Calculated properties

Compound, Space group, Case, Functional, Result, lab value
Cu3Pd3In2SnSb, Pm, "biaxial ε∥ = +0.5%, (001) plane", BEEF-vdW, density of states within about 0.2 eV of the Fermi level 0.292 states/eV per atom, -
cubic PbTiO3, Pm-3m, -, GW (G0W0 from PBE), calculated smallest direct gap 3.074 eV, -
Y3Co2Zn, P4/mmm, -, PBEsol, volume 19.2 Å³/atom, -
YPd2Al, P63/mmc, "+2% equibiaxial strain in (0001), other strain components zero", HSE06, calculated band gap 0.00 eV, -
Hf2Ta2Se7Te, Pm, -, r2SCAN+D3(BJ), volume 24.2 Å³/atom, -
Al6N2P3As, P3m1, -, r2SCAN, lattice constant a 3.637 Å; lattice constant c 17.99 Å; density 2.883 g/cm³; mean distance to the nearest neighbour 2.133 Å; shortest distance from Al to its first shell of neighbours 1.878 Å; longest distance from Al to its first shell of neighbours 2.440 Å, -
C2Cl4N3P, Cmcm, uniaxially strained by -3% along [001], PET-OMat-S+D3(BJ) (machine-learned potential), volume 19.0 Å³/atom, -
CdLaAu2Zn2, P-3m1, +2.25% uniaxial strain along [11-20], r2SCAN, lattice constant a 4.505 Å; lattice constant c 7.018 Å; density 10.30 g/cm³; mean distance to the nearest neighbour 2.759 Å; shortest distance from La to its first shell of neighbours 3.227 Å; longest distance from La to its first shell of neighbours 3.509 Å, -
BaLiBi, P63/mmc, +1.8% [0001]/[1-100] shear strain, rMGGAC, calculated smallest direct gap 1.285 eV, -
In2Ga3P4Sb, Cm, uniaxially strained by -1.2% along [010], GAM, mean electron mass 0.09 m_e, -
Co2VSi2, I4/mmm, -, PET-OMat-S (machine-learned potential), volume 12.5 Å³/atom, -
Hf4CoP, P4/mcc, at the lattice parameters of Nb4CoP, PBEsol, calculated band gap 0.00 eV, -
Zn2Mg2SSe3, P3m1, -, GW (G0W0 from HSE06), calculated band gap 3.57 eV, -
ZnCdH4F8, F222, -, PBEsol, energy of formation -1.87 eV/atom, -
CuAu-ordered CuInS2, -, -, LAK, median energy of the optical transitions 5.029 eV, -
GePb5C5Sn, Pmm2, -, r2SCAN, energy of formation 1.14 eV/atom, -
C14H18Ag2Cl4P2, C2/m, -, HISS, calculated band gap 1.04 eV, -
RbKMg2BiSb, Aem2, -, r2SCAN, mean electron mass 0.13 m_e, -
K2TeBr4I2, C2/m, "biaxial ε∥ = -3%, (010) plane", r2SCAN, volume 36.8 Å³/atom, -
K2Al2S3Te, C2, at the lattice parameters of Ag2Al2S3Te, r2SCAN, mean electron mass 0.53 m_e, -
C2H3P, Cmc21, -, RS-DDH+SOC, calculated band gap 6.19 eV, -
α-CF4, C2/c, -, r2SCAN+D3(BJ), calculated band gap 10.47 eV, -
BiSc5Se6Te3, P3m1, -, TM, hole mass (harmonic mean over directions) 0.348 m_e, -
HgI, I4/mmm, "biaxial ε∥ = -2%, (001) plane", GW (G0W0 from r2SCAN), calculated band gap 2.71 eV, "HgI (I4/mmm): band gap = 2.37 eV (at 300 K, by optical absorption, on a single crystal)"
Si4AsN3O2, Cc, "P1-type order, 31% pairs of dissimilar atoms", evGW@r2SCAN, calculated band gap 5.25 eV, -
Ir3CuZn4, Cmcm, -, optB88-vdW, density of states within about 0.4 eV of the Fermi level 0.425 states/eV per atom, -
ScSnN, P-6m2, -, r2SCAN, density of states within about 0.2 eV of the Fermi level 0.247 states/eV per atom, -
Mg2CdPbSeTe3, Pm, -, PBEsol, volume 32.7 Å³/atom, -
C5H10N2O5, C2/c, -, rVV10, volume 8.6 Å³/atom, "volume = 8.90 Å³/atom (150 K, diffraction)"
Nb2Pd4InGa, Pmmm, -, GAM, energy of formation -0.39 eV/atom, -
NaCl-type InSe, -, under 1.5 GPa, HSE12s, calculated band gap 0.00 eV, "InSe (phase not stated) at ambient pressure: band gap = 1.2 eV (direct, bulk)"
Cu2CdSnSeTe3, Cm, uniaxially strained by -2% along [100], r2SCAN, longest distance from Te to its first shell of neighbours 2.827 Å; mean transverse strain 0.618 %, -